Simulation summary

Within DD-r²SCANH with spin-orbit coupling, rhombohedral In₂MgSe₄ (R3̄m) is found to have a calculated band gap of 1.58 eV.

Within the study of adsorption in HSE06 (starting from r²SCAN's structures), a (011̄1) slab of EuGe2-type SrGe₂ is found to have an adsorption energy of H by HSE06 of -0.34 eV, an adsorption energy of S by HSE06 of -1.32 eV and an adsorption energy of H less that of S by HSE06 of 0.98 eV.

Measurements on VCsO3 (Pbcm) find an optical gap of 3.37 eV (powder, indirect transition, Tauc plot). Within HSE, orthorhombic VCsO₃ (Pbcm) is found to have a calculated least direct gap of 4.74 eV and a calculated band gap with spin-orbit coupling of 4.71 eV.

Within a hybrid's calculation of manganese's light (HSE06 ΔSCF on r²SCAN+U's structure, scaled to measurement), olivine-type Ca₂SiSe₄ (remark: relaxed in a higher quartet, so perhaps too high) is found to have an energy of Mn²⁺'s emission of 1.687 eV.

As measured, InNaS2 (R-3m) has a volume of 20.76 Å³/atom (diffraction). Within HSE06+D3, rhombohedral InNaS₂ (R3̄m) is found to have a volume of 19.8 Å³/atom.

Cu7Ag2 (I4/mmm) was studied in DFT-LDA, where its bulk modulus equals 173 GPa.

Within r²SCAN, a (110) slab of orthorhombic V₆Si₅ (Ibam) is found to have a surface energy of 2.40 J/m2.

Within band alignment in G0W0 (on r²SCAN's bands), a (010) slab of orthorhombic AlAsSe₃ (Cmc2₁) is found to have an ionisation energy by G0W0 of 6.09 eV and an electron affinity by G0W0 at the most stable face of 4.52 eV.